r2SCANh run on Sr₂TiO₄ (distrontium titanate) (space group Pnma, no. 62) finished: theoretical direct gap E_g^dir = 5.22 eV, theoretical energy gap including spin-orbit interaction = 5.10 eV, mass density = 3.96 g/cm3, formation energy with respect to competing phases = 31 meV per atom [measured: Sr2TiO4 (I4/mmm): band gap = 3.52 eV (powder, 295 K, diffuse reflectance), density = 4.7 g/cm³]
r2SCAN+U run on Al2 F15 Ni3 (space group Cm, no. 8) finished: volume per atom = 11.9 Å^3/atom
GGA-PBE run on O4 Ta1 V1 (space group I4₁md, no. 109) finished: volume per atom = 11.2 Å^3/atom
PBEsol+DMFT at 600 K run on Br7 Mn2 Ru1 (space group C2/m, no. 12), double counting: following, kelvin: 600 finished: proportion of states on the magnetic ions at that gap's poorer edge = 74 %
r2SCAN+rVV10 run on YI (yttrium monoiodide) (space group P6̄m2, no. 187) finished: ΔH_f = -0.99 eV per atom
HSE06 run on SnS (space group P63mc) finished: theoretical band gap = 0.00 eV [measured: SnS (orthorhombic, Pnma): band gap = 1.08 eV (single crystal, 300 K, indirect, optical absorption)]
r²SCAN run on Au2 Ho1 (space group I4/mmm, no. 139) finished: ΔH_f = -0.95 eV per atom
r2SCAN+U run on Cr1 Mn2 O6 (space group P4₂/mnm, no. 136) finished: highest magnetic moment on any atom = 2.56 μ_B, magnetisation μ_0M = 0.00 T, energy gain of the FM state over the most stable alternative spin configuration = -16 meV per magnetic atom